We ran BEEF-vdW on AuAg2In [I-4m2, no. 119] and found that its near-Fermi-level density of states (DOS, window half-width ≈ 0.2 eV) is 0.317 states/eV per atom, its mean Fermi speed is 11.97 10⁵ m/s, its direction-averaged ωp is 8.101 eV, its Drude ħω_p (ab-plane component) is 7.941 eV, its intraband plasma frequency ωp (E ∥ c) is 8.410 eV and its directionally averaged resistivity–mean free path product is 9.382 10⁻¹⁶ Ω m².
We ran HSE06 on Cu2CdSiSe2Te2 [C2, no. 5] and found that its largest normal-mode wavenumber at the simulation cell's Brillouin-zone center is 400.7 1/cm.
We ran r2SCAN on dinickel boride [I4/mcm, no. 140] (uniaxial strain ε = +1.2% along [001]) and found that its near-Fermi-level density of states (DOS, window half-width ≈ 0.2 eV) is 0.568 states/eV per atom, its ΔE vs. the undeformed cell is 1.101 meV per atom and its uniaxial stress (+ tensile, − compressive) is 3.515 GPa.
When KNa2H2F [Amm2, no. 38] is calculated with PET-MAD-S 1.6 (machine-learned potential), the largest normal-mode wavenumber at the simulation cell's Brillouin-zone center is 902.5 1/cm and the enthalpy of mixing ΔH_mix from the I4/mmm end members K3H2F and Na3H2F is 46.72 meV per atom.
We ran PBEsol on Cs4Na2Li2TeSe3 [Fmm2, no. 42] (P = 1.5 GPa) (remark: without LO-TO splitting) and found that its highest optical phonon frequency at Γ is 306 1/cm.
We ran SevenNet-l3i5 (machine-learned potential) on MgGa2Te3Se [P1, no. 1] and found that its lowest q = 0 optical phonon frequency ν_opt (minus sign if imaginary) is 60.27 1/cm.
When TaRu5Si4 [P4/mmm] (at 2 GPa) is calculated with PBEsol (remark: without LO-TO splitting), the highest optical phonon frequency at Γ is 463 1/cm.
We ran HSE06 on Ga2Sb [P63/mmc] (+2.4% uniaxial strain along [0001]) and found that its volume is 22 Å³/atom.
We ran HSE06 on Cd3HgS3Se [Amm2, no. 38] and found that its calculated energy gap is 1.3 eV.
When Sr7CaAs4 [R3m, no. 160] is calculated with WC, the near-Fermi-level density of states (DOS, window half-width ≈ 0.4 eV) is 0.490 states/eV per atom.
When HfScSi [Ima2, no. 46] is calculated with PET-OMat-S (machine-learned potential), the volume is 19 Å³/atom.
We ran SOGGA11 on Ti2NbSn [P4/mmm, no. 123] and found that its volume is 19 Å³/atom.
We ran TM on cubic aluminum nitride [F-43m, no. 216] (+1% (001) biaxial strain) and found that its calculated energy gap is 3.2 eV. Experiment gives unstrained AlN (zincblende, F-43m) a band gap of 5.34 eV.
When V3MoN4 [P-6m2, no. 187] is calculated with PET-OMAD-S (machine-learned potential), the bulk modulus B0 is 324 GPa.
When YHOSe [P21/m] is calculated with HSE06, the calculated energy gap is 3.1 eV.
When NbTi5C6 [P-3m1, no. 164] (uniaxial strain ε = -1.5% along [0001]) is calculated with r2SCAN, the lowest q = 0 optical phonon frequency ν_opt (minus sign if imaginary) is 109.9 1/cm.
We ran optPBE-vdW on AgIr7 [P4/mmm, no. 123] (-1.5% (110) biaxial strain) and found that its lowest q = 0 optical phonon frequency ν_opt (minus sign if imaginary) is 48.58 1/cm.
We ran LDA on Co2B [I4/mcm] (+1.6% biaxial strain in the (001) plane, other dimensions held) and found that its near-Fermi-level density of states (DOS, window half-width ≈ 0.2 eV) is 1.149 states/eV per atom, its spin polarization around the Fermi energy is -51.06 % and its maximum local spin moment is 0.925 μB. Experiment gives unstrained Co2B (I4/mcm) an ordered moment of 0.764 μB (for Co, saturation magnetization).
When Hf3TiCN3 [Pm-3m] is calculated with HSE06, the calculated energy gap is 0.0 eV.
When ZrNb3C2N2 [P4/mmm, no. 123] is calculated with PET-OMat-S (machine-learned potential) (remark: without LO-TO splitting), the highest optical phonon frequency at Γ is 608 1/cm.
When Cu2SiS3 [Imm2, no. 44] is calculated with LDA (remark: doubtful: it includes the strain energy of another functional's geometry), the ΔEf is -0.6 eV per atom.
When HfInSeS [R3m, no. 160] is calculated with HSEsol, the near-Fermi-level density of states (DOS, window half-width ≈ 0.2 eV) is 0.353 states/eV per atom and the mean Fermi speed is 6.377 10⁵ m/s.
When Ga3AlBP5 [R3m, no. 160] (uniaxial strain ε = -2.25% along [11-20]) is calculated with r2SCANh, the calculated energy gap is 1.5 eV.
When Cd2Mg3S2Te3 [R3m] (+1% biaxial strain in the (0001) plane) is calculated with r2SCAN, the calculated smallest direct gap is 1.132 eV.
When AgInZrTe3 [P21/m] is calculated with HSE12, the calculated energy gap is 0.5 eV.
When Ca2ScTaO6 [P4/mmm, no. 123] is calculated with PBEsol, the ΔEf is -3.1 eV per atom.
We ran BEEF-vdW on Zr2C [P-3m1] and found that its lowest q = 0 optical phonon frequency ν_opt (minus sign if imaginary) is 167.9 1/cm.
We ran PBEsol on Ca2MgO3 [Immm, no. 71] (remark: without LO-TO splitting) and found that its highest optical phonon frequency at Γ is 466 1/cm.
We ran LDA on YZrAl4 [F-43m, no. 216] and found that its ΔEf is -0.6 eV per atom.
We ran WC on SrSi4O9 [C2, no. 5] (remark: doubtful: it includes the strain energy of another functional's geometry) and found that its ΔEf is -2.8 eV per atom.
When In3VNi2Se6 [P-62m, no. 189] is calculated with r2SCAN, the volume is 22 Å³/atom.
When ScNbW4 [F-43m, no. 216] (in the ScZrW4 lattice) is calculated with HSE06, the near-Fermi-level density of states (DOS, window half-width ≈ 0.2 eV) is 0.283 states/eV per atom.